compound & space group & case & lab value & theory & remark & result \\
\hline
GeNSc₃ & #127 & - & - & DFT (PBEsol) & - & incompressibility 124 GPa \\
LiLa3MnO7 & P21/m & (10-2) surface & - & r2SCAN meta-GGA & - & surface energy 1.09 J/m² \\
rock-salt hafnium carbide & - & - & formation enthalpy = -55 kcal/mol (cubic face-centered) & r2SCAN meta-GGA & - & ΔEf -1.09 eV atom⁻¹ \\
ordered ScIn₀.₅Al₀.₅ & #123 & (110)-oriented surface & - & r2SCAN meta-GGA & - & work function Φ 3.76 eV \\
AgPt₃Sc₄ & #166 & - & - & Eliashberg theory (on r2SCAN's linear response, with PBEsol's spin-orbit correction) & - & Sommerfeld constant from r2SCAN with any spin-orbit coupling correction included 15.90 mJ/(mol K²); anisotropic Migdal–Eliashberg critical temperature Tc (r²SCAN, SOC-corrected where applicable) 1.7 K; total EPC strength 0.656; r2SCAN-based isotropic Migdal–Eliashberg critical temperature corrected for spin-orbit interaction where applicable 1.4 K; relative spread of the superconducting gap over the Fermi surface (r2SCAN, with any SOC correction) 73 %; clean-limit London penetration depth (r2SCAN, with any spin-orbit correction) 65 nm \\
Ag₇Pt₅ & #164 & - & - & vdW-DF3-opt2 & - & magnetization M 0.00 μ_B/atom \\
hexagonal tantalum disilicide & - & (101̄3)-oriented surface & - & r2SCAN+rVV10 & - & surface energy 2.60 J/m² \\
cadmium orthosilicate & #148 & - & - & harmonic phonons in HSE06 (as a correction to r2SCAN's) & relaxed again to a volume 9% larger than its try's & first moment of the normalized HSE06 phonon DOS 387 cm⁻¹; vibrational zero-point energy (ZPE) with the HSE06 hybrid functional 72.0 meV per atom; minimum phonon frequency over cell-doubling q-points from HSE06 (negative values denote imaginary frequencies) 27 cm⁻¹; highest phonon wavenumber from the HSE06 hybrid functional 984 cm⁻¹; HSE06 rms displacement of O along one axis at 0 K 0.0625 Å; average force constant of oxygen (HSE06) 280 N/m \\
Ir₃Ni₂Sr & #191 & wavelength: 633, thickness: 10 & - & DFT (PBEsol) & - & b* -4; C*ab 4; solar absorption efficiency of a flat surface 29 %; luminous transmittance in daylight (10 nm film) 13 %; photon-energy span of the hyperbolic band 0.00 eV; variation of reflectance R with polarisation at 633 nm 0 points \\
Ir₂La₆O & #14 & - & - & Meep, on r2SCAN & - & wire-grid polarisation extinction ratio for 365 nm light 25.8 dB; wire-grid polarizer transmittance at 365 nm 65 % \\
CoGePr & #129 & - & - & r2SCAN meta-GGA & - & G 42 GPa; elastic modulus 106 GPa \\
V5S4 & I4/m & - & volume = 14.47 Å³/atom (diffraction) & r2SCAN meta-GGA & - & volume per atom 14.8 Å3/atom \\
O₅SiZn₂ & #44 & - & - & r2SCAN meta-GGA & - & ΔEf -1.87 eV atom⁻¹ \\
Ba₂LaO₆Sb & #148 & - & - & DD-r2SCANH with spin-orbit coupling & - & offset of the lowest direct gap above the band gap computed with DD-r²SCANH 0.05 eV \\
La5Te7 & C2/m & - & - & r2SCAN+rVV10 & - & G 20 GPa; elastic modulus 53 GPa \\
FeSb4 & C2/m & - & - & DFT (PBEsol) & - & calculated electronic band gap 0.00 eV \\